Computed values

At the HSE06@PBE level, H2HgSnO4 (Pmc21) shows a calculated smallest direct gap of 1.718 eV.
At the DFT (r2SCAN) level, Mg4TiSnO8 (P2/m) shows a calculated smallest direct gap of 3.272 eV.
At the GLLB-SC level, ordered Sn0.25Si0.75O2 (C2/m) (-2% biaxial strain in the (010) plane) shows a calculated smallest direct gap of 6.244 eV.
At the DFT-LDA level, TiSiO4 (Cmmm) (+1% uniaxial strain along [001]) shows a calculated smallest direct gap of 0.959 eV.
According to HSE06@PBE, InAl5P6 (Cm) (-3% uniaxial strain along [010], other dimensions held) has a calculated smallest direct gap of 2.686 eV.
According to SCAN, wurtzite MgTe (+1% biaxial strain in the (11-20) plane) has a calculated smallest direct gap of 2.966 eV. In the lab, unstrained MgTe (β, wurtzite, P63mc) shows a band gap of 3.49 eV (direct).
According to vdW-DF-cx, TiGeO4 (Pnc2) (on the lattice of SnGeO4) has a calculated smallest direct gap of 2.322 eV.
According to AM05, Y2Zr2O7 (Fd-3m) (-2.4% biaxial strain in the (001) plane) has a calculated smallest direct gap of 2.643 eV.
At the PBE+D3(BJ) level, BaO (P4/nmm) (on the lattice of PbO) shows a calculated smallest direct gap of 2.685 eV. Experimentally, unstrained BaO (NaCl type, Fm-3m) has a smallest direct gap of 3.98 eV (single crystal, 2 K, direct gap at X point).
According to DFT (r2SCAN), ordered TiSi0.5Ge0.5O4 (Imm2) has a calculated smallest direct gap of 1.927 eV.
At the r2SCAN+rVV10 level, ordered W0.5Mo0.5STe (P-6m2) (remark: doubtful: the gap is so narrow that the bands may be crossed or inverted) shows a calculated smallest direct gap of 0.254 eV.
According to HSE06@PBE, HfZr2SnS8 (I-4) (at 1 GPa) has a calculated smallest direct gap of 2.236 eV.
At the DFT (r2SCAN) level, an atomically thin sheet of ZrSSe shows a calculated smallest direct gap of 1.605 eV.
At the GW (G₀W₀@PBE) level, HfO2 (P42/nmc) (+0.8% uniaxial strain along [100]) shows a calculated smallest direct gap of 6.205 eV. In the lab, unstrained HfO2 (phase not stated) shows a smallest direct gap of 5.9 eV.
According to optB88-vdW, KTlTeCl6 (P42/mmc) has a calculated smallest direct gap of 2.416 eV.
According to rev-vdW-DF2, AsCl3 (P212121) (-3% uniaxial strain along [001]) has a calculated smallest direct gap of 3.889 eV.
At the HSE03 level, a sheet of HfZrP2ICl shows a calculated smallest direct gap of 1.674 eV.
According to PBEsol0, CuSbF2Br2 (Pmn21) has a calculated smallest direct gap of 2.817 eV.
At the HSE06@PBE level, GaP shows a calculated smallest direct gap of 2.429 eV. Measurements on it find a smallest direct gap of 2.78 eV (zincblende, 300 K).
According to HSE06@PBE, LaYAl2O6 (R32) (-1% uniaxial strain along [0001]) has a calculated smallest direct gap of 6.714 eV.
According to HSE06@PBE, ZnCdGaAl3O8 (R3m) (+1.5% biaxial strain in the (0001) plane, other dimensions held) has a calculated smallest direct gap of 4.393 eV.
At the r2SCAN+rVV10 level, ordered W0.5Mo0.5S0.25Se1.75 (Cm) (+0.75% biaxial strain in the (100) plane) shows a calculated smallest direct gap of 1.407 eV.
According to DFT (r2SCAN), ordered Mg0.5Zn0.5O (P-6m2) (-1% biaxial strain in the (10-10) plane) has a calculated smallest direct gap of 2.551 eV. Experimentally, Mg0.5Zn0.5O (alloy, P63mc) has a band gap of 4.5 eV (film).
At the HSE06+D3(BJ) level, RbAgS (P4/nmm) shows a calculated smallest direct gap of 1.769 eV.